{"formula": "CaTiN2", "sg": "P4/nmm", "xc": "DSH", "calculated minimum direct energy gap [eV]": 2.474}
{"formula": "hexagonal KS", "sg": "P6_3/mmc, no. 194", "xc": "HSE06 hybrid DFT", "calculated minimum direct energy gap [eV]": 2.669}
{"formula": "hexagonal AlScCO", "sg": "P6_3mc, no. 186", "case": "under uniaxial strain of +0.8% in the [1-100] direction", "xc": "DFT (PBEsol)", "calculated minimum direct energy gap [eV]": 2.264}
{"formula": "trigonal Sn3HfSSe7", "sg": "P3m1, no. 156", "case": "+2.4% biaxial strain parallel to (0001), zero out-of-plane strain", "xc": "B3LYP", "calculated minimum direct energy gap [eV]": 1.893}
{"formula": "RbMg4P2Bi", "sg": "P4/mmm", "xc": "r²SCAN+D3(BJ)", "calculated minimum direct energy gap [eV]": 1.203}
{"formula": "cubic Li2NaAs", "sg": "Fm-3m, no. 225", "case": "at the lattice parameters of NaLi2Sb", "xc": "HSE12", "calculated minimum direct energy gap [eV]": 1.584}
{"formula": "beta-PbO", "sg": "Pbcm, no. 57", "xc": "HSE12", "calculated minimum direct energy gap [eV]": 3.565, "lab value": "PbO (P4/nmm): smallest direct gap = 2.84 eV (300 K, optical absorption)"}
{"formula": "tetragonal HgCd3Te4", "sg": "P-4m2, no. 115", "xc": "DFT (PBEsol)", "calculated minimum direct energy gap [eV]": 0.240, "lab value": "Cd0.75Hg0.25Te (alloy, F-43m): optical gap = 1.03 eV (film, electrodeposited, annealed at 300 C, optical absorption)"}
{"formula": "Ba2CaS3", "sg": "Immm", "case": "on the lattice of Ba2SrS3", "xc": "WC", "calculated minimum direct energy gap [eV]": 2.169}
{"formula": "cubic BaF2", "sg": "Fm-3m", "case": "-0.8% biaxial strain in the (110) plane", "xc": "evGW@r²SCAN", "calculated minimum direct energy gap [eV]": 11.12, "lab value": "unstrained BaF2 (fluorite, Fm-3m): smallest direct gap = 11.0 eV (single crystal, Γ15-Γ1 interband transition, above exciton peak, reflection spectra)"}
{"formula": "hexagonal Ba3B2Sn3O12", "sg": "P-62m, no. 189", "case": "at the lattice parameters of Ba3B2Ti3O12", "xc": "DFT (PBEsol)", "calculated minimum direct energy gap [eV]": 3.573}
{"formula": "alpha-nitrogen (N)", "xc": "B1WC", "calculated minimum direct energy gap [eV]": 9.303, "lab value": "N2 (Pa-3): optical gap = 8.5 eV (film, 6 K, VUV absorption)"}
{"formula": "AgHgInSe3", "sg": "Cm", "xc": "HISS+SOC", "calculated minimum direct energy gap [eV]": 0.618}
{"formula": "R-Nb2O5", "sg": "C2/m, no. 12", "xc": "GW (G0W0 from r²SCAN)", "calculated minimum direct energy gap [eV]": 4.493, "lab value": "Nb2O5 (orthorhombic, Pbam): band gap = 3.5 eV"}
{"formula": "alpha-B", "sg": "R-3m", "xc": "r²SCAN0", "calculated minimum direct energy gap [eV]": 3.203, "lab value": "B (amorphous): smallest direct gap = 1.38 eV (film, from spectral dependence of imaginary permittivity, optical constants)"}
{"formula": "tetragonal Al2Se5", "sg": "I4/m, no. 87", "xc": "HSE06 hybrid DFT", "calculated minimum direct energy gap [eV]": 2.531}
{"formula": "RbAlPH", "sg": "P63mc", "case": "+1.5% biaxial strain in the (0001) plane", "xc": "B3LYP+SOC", "calculated minimum direct energy gap [eV]": 3.677, "strain-induced change in total energy [meV/atom]": 3.314, "average in-plane stress (tensile positive) [GPa]": 1.538}
{"formula": "HfPtSSe3", "sg": "P3m1", "xc": "r²SCAN+SOC", "calculated minimum direct energy gap [eV]": 1.173}
{"formula": "tetragonal TaKF6", "sg": "P4_2/mcm, no. 132", "xc": "vdW-DF", "calculated minimum direct energy gap [eV]": 6.471}
{"formula": "NaAlSe2", "sg": "C2", "case": "-2.4% uniaxial strain along [010]", "xc": "HSE06 hybrid DFT", "calculated minimum direct energy gap [eV]": 3.791}
{"formula": "tetragonal SnCaTe2", "sg": "P4/mmm, no. 123", "xc": "DFT (PBEsol)", "calculated minimum direct energy gap [eV]": 0.211}
{"formula": "monoclinic AlBN2", "sg": "Cm, no. 8", "case": "+1% biaxial strain parallel to (100), zero out-of-plane strain", "xc": "AK13", "calculated minimum direct energy gap [eV]": 4.326}
{"formula": "CuAlTe2", "sg": "Pm", "case": "at 1.5 GPa", "xc": "HSE06+D3", "remark": "doubtful", "calculated minimum direct energy gap [eV]": 1.350, "lab value": "CuAlTe2 (I-42d) at ambient pressure: band gap = 2.06 eV (approximate)"}
{"formula": "rhombohedral Au3Na2KSbP", "sg": "R3m, no. 160", "xc": "HSE06 hybrid DFT", "calculated minimum direct energy gap [eV]": 1.002}